First-principles data

Compound & Symmetry & Functional & Result & expt. \\
\hline
FeV$_7$Ti$_2$ & P4/mmm & r2SCAN & largest atomic moment 1.52 μB; magnetisation 0.00 T; size of the spin polarisation at Fermi level 0.0 % & - \\
cubic MnK$_2$F$_6$ & - & r2SCAN & volume 15 Å³ per atom & - \\
Pb$_3$SI$_3$Br & P2$_1$/m & r2SCAN+rVV10 & density 6.64 g/cm³; energy above competing phases -5 meV/atom; cohesive energy 3.06 eV/atom & - \\
CoK$_3$O$_2$ & P4$_2$/mnm & r2SCAN+U & density 2.69 g/cm³ & - \\
AgDyGe & P$\bar{6}$2m & r2SCAN & density 9.28 g/cm³; energy above competing phases -73 meV/atom; states at Fermi level 0.10 per eV per atom & - \\
VNiCs$_2$F$_6$ & Fm$\bar{3}$m & r2SCAN & density 5.39 g/cm³; energy above competing phases 143 meV/atom; cohesive energy 4.39 eV/atom & - \\
NSF$_3$ & Pnma & r2SCAN+D4 & net magnetic moment 0.0 μB per atom & - \\
FePO4 & P1 & r2SCAN+U & largest atomic moment 3.86 μB; magnetisation 0.00 T; lead of parallel spins over the best other order -16.6 meV per magnetic atom & FePO4 (Pnma): ordered moment = 4.15 μB (for Fe, at 2 K, by neutron diffraction, on a powder) \\
Na$_3$Si$_5$B$_3$O$_{16}$ & P6$_3$ & r2SCAN & density 2.80 g/cm³; energy above competing phases 26 meV/atom; cohesive energy 6.12 eV/atom & - \\
Be$_3$Ca$_2$SiAs$_2$ & P6$_3$/mmc & r2SCAN & formation energy -0.6 eV per atom & - \\
Li$_2$Se & Pnma & HSE06 & theoretical least direct gap 4.09 eV & - \\
PdBi$_2$O$_4$ & P4/ncc & HSE06 & theoretical band gap 1.4 eV & - \\
YbCrO3 & Pnma & r2SCAN+U & density 8.48 g/cm³; energy above competing phases -31 meV/atom & - \\
δ-Al$_3$Ni$_2$ & - & r2SCAN & shear modulus 100 GPa; Young's modulus 245 GPa & Young's modulus = 224 GPa \\
AlLi$_2$RbF$_6$ & Immm & r2SCAN & formation energy -3.4 eV per atom & - \\
MoO$_2$Cl$_2$ & Pnma & PBE & volume 24 Å³ per atom & - \\